When LaHBrF [R-3m] is calculated with PBEsol ΔSCF, scaled to measurement, the predicted lowest Ce³⁺ 4f → 5d excitation energy is 4.17 eV.

When Gd2SiO5 [P21/c] is calculated with PBEsol ΔSCF, scaled to measurement, the predicted lowest Ce³⁺ 4f → 5d excitation energy is 3.42 eV.

We ran PBEsol ΔSCF, scaled to measurement on barium hydride iodide [P4/nmm] and found that its predicted lowest Ce³⁺ 4f → 5d excitation energy is 3.17 eV.

When La2SiO4(CN2) [P2_1/c] is calculated with r2SCAN+U ΔSCF, scaled to measurement, the predicted lowest Ce³⁺ 4f → 5d excitation energy is 3.78 eV.

We ran r2SCAN+U ΔSCF, scaled to measurement on gadolinium gallium garnet (Gd3Ga5O12) and found that its predicted lowest Ce³⁺ 4f → 5d excitation energy is 2.84 eV.

We ran r2SCAN+U ΔSCF, scaled to measurement on KLuZnSe3 [Cmcm] and found that its predicted lowest Ce³⁺ 4f → 5d excitation energy is 2.74 eV.

We ran PBEsol ΔSCF, scaled to measurement on Gd2OSe2 [Pnma] and found that its predicted lowest Ce³⁺ 4f → 5d excitation energy is 2.75 eV.

When Ba2CdCl6 [P21/c] is calculated with r2SCAN+U ΔSCF, scaled to measurement, the predicted lowest Ce³⁺ 4f → 5d excitation energy is 3.97 eV.